Compound  Space group  Case  Functional  Remark  Result  experiment
Mg2TiIr5B2  P4/mbm  Ta substituting for Ti, 1 in 4  DFT (PBEsol)  -  N(E) within ~0.4 eV of EF 0.207 states/eV per atom  -
InGaAl3As5  Cm  neutral Cu interstitial, 30-atom cell  r2SCAN+rVV10  -  theoretical maximum bandgap in the neighbourhood of the Fermi energy 1.448 eV; theoretical energy gap between occupied and unoccupied states 0.000 eV  -
Pt6Zn8Al  R-3  (10-11) surface, 11.7 Å film  DFT (r2SCAN)  -  theoretical Eg 0.0 eV  -
orthorhombic Mo2Ir5Pt  Amm2  -  DFT (LDA)  -  N(E) within ~0.4 eV of EF 0.782 states/eV per atom  -
orthorhombic ordered PbS0.5Se0.5  Fmmm  -  hybrid DFT (HSE06)  doubtful: it includes the strain energy of another functional's geometry  formation enthalpy -0.6 eV per atom  -
CdGeP2 chalcopyrite  -  Au dopant on a Ge site, 1/10 substitution  DFT (r2SCAN)  -  length of lattice vector a 5.726 Å; c lattice constant 11.00 Å; doped-site bond distance d_avg, averaged over the 4 nearest neighbours 2.397 Å; ΔV_atom/V_atom 0.391 %  -
monoclinic ordered Ge0.8Si0.2  C2/m  neutral Si on the Ge site (site 3 of 4), periodic cell with 30 atoms  HSE06@PBE  -  theoretical maximum bandgap in the neighbourhood of the Fermi energy 0.960 eV; theoretical energy gap between occupied and unoccupied states 0.960 eV  undoped Ge0.8Si0.2 (diamond, random alloy, Fd-3m): band gap = 0.85 eV (300 K)
tetragonal PtGaSi  P4/nmm  neutral Si vacancy defect, periodic cell with 24 atoms  optB88-vdW  -  N(E) within ~0.4 eV of EF 0.399 states/eV per atom  -
tetragonal Sr6MgAg  I4/mmm  -  DFT (PBEsol)  -  lowest zone-centre optic mode frequency (negative when imaginary) 40.42 1/cm  -
CaTeMoO6  P-421m  -  r2SCAN+rVV10  -  formation enthalpy -2.2 eV per atom  -
Hf3Sb  P1  -  DFT (PBEsol)  -  N(E) within ~0.4 eV of EF 0.705 states/eV per atom  -
monoclinic In4AlP2Sb3  C2  (100) surface plane, thickness t = 9.7 Å  HSE12s+SOC  -  theoretical lowest direct band-gap energy E_dir 1.442 eV  -
MgYAg2  P4/mmm  -  MACE-MPA-0 (machine-learned potential)  -  bulk modulus 52 GPa  -
rhombohedral In4Al2P3As3  R3  -  DFT (LDA)  -  electron effective mass 0.05 m0  -
monoclinic Cd7HgSe7Te  Cm  -  DFT (r2SCAN)  -  length of lattice vector a 29.58 Å; b-axis length 4.383 Å; c lattice constant 7.582 Å  -
tetragonal Ag2MnGeTe4  I-42m  -  DFT (PBEsol)  -  N(E) within ~0.4 eV of EF 0.340 states/eV per atom; spin polarization near the Fermi level 13.87 %; maximum local spin moment 3.955 Bohr magnetons  -
NbVRu2  P4/mmm  -  HISS  -  theoretical Eg 0.0 eV  -
InGaAl3N5  Cm  O substituting for N (next to 2 Al, 1 Ga and 1 In), 1 in 15  MACE-MPA-0 (machine-learned potential)  -  energy of substitution -2.4 eV  -
tetragonal Ir3Ni  I4/mmm  (100) surface plane, thickness t = 5.6 Å  DFT (PBEsol)  -  surface energy σ 3.1 J/m²  -
AgAlO2  Pna21  P substituting for O (3-fold site), 1 in 16  BLYP  -  net spin magnetic moment per cell 1 Bohr magnetons; maximum local spin moment 0.191 Bohr magnetons  -
triclinic Ba9In4  P-1  neutral In vacancy defect, periodic cell with 26 atoms  DFT (r2SCAN)  -  N(E) within ~0.4 eV of EF 1.060 states/eV per atom  -
orthorhombic W2TiMoSe8  Pmm2  P dopant on a Se site (next to 1 Ti and 2 W), 1/16 substitution  DFT (r2SCAN)  doubtful: the average over energy may be far from the value at the Fermi level itself, and can even change the other way  N(E) within ~0.4 eV of EF 0.304 states/eV per atom  -
monoclinic La3ScN2O3  Cm  -  MACE-MPA-0+D3(BJ) (machine-learned potential)  -  formation enthalpy -2.6 eV per atom  -
NiAs-type PtSn  P63/mmc  Ti substituting for Pt, 1 in 16  DFT (PBEsol)  doubtful  energy of substitution 1.1 eV  -
ilmenite ZnSnO3  -  P dopant on a Zn site, 25% P substitution  DFT (r2SCAN)  -  length of lattice vector a 5.349 Å  -
tetragonal LiScF4  I41/a  (001) surface plane, thickness t = 10.0 Å  PET-MAD-S 1.6+D3(BJ) (machine-learned potential)  -  surface energy σ 0.7 J/m²  -
L12 Ni3Sn  -  Ti dopant on a Sn site, 25% Ti substitution  DFT (PBEsol)  -  N(E) within ~0.4 eV of EF 0.745 states/eV per atom  -
rhombohedral RuRh2Pd  R-3m  (11-20) surface plane, thickness t = 9.4 Å  DFT (PBEsol)  -  N(E) within ~0.2 eV of EF 1.370 states/eV per atom  -
rhombohedral KInSbH  R3m  (11-20) surface plane, thickness t = 6.8 Å  DFT (PBEsol)  -  surface energy σ 0.4 J/m²  -
BSi2P  I-42d  Zn substituting for B, 1 in 10  hybrid DFT (HSE06)  -  theoretical maximum bandgap in the neighbourhood of the Fermi energy 0.642 eV; theoretical energy gap between occupied and unoccupied states 0.000 eV  -
monoclinic SrV2O6  C2/c  (001) surface plane, thickness t = 11.2 Å  hybrid DFT (HSE06)  -  theoretical lowest direct band-gap energy E_dir 4.296 eV  -
Y8RuCu2  -  thin film exposing the (110) face, about 10 Å thick, orientation given in the ordered crystal's axes, with lutetium in place of the outermost yttrium  DFT (PBEsol)  -  average nearest-neighbor distance 2.726 Å; thickness excluding van der Waals radii 8.841 Å; nearest-neighbor distance between a substituted site and the rest of the film 2.584 Å  -